DFT results

TiWMoNi intermetallic (space group No. 216) / rSCAN / formation enthalpy: -0.03 eV/atom
body-centered cubic V / DFT (r2SCAN) / V/N: 13.5 Å^3/atom [lab value: volume 13.88 Å³/atom (diffraction)]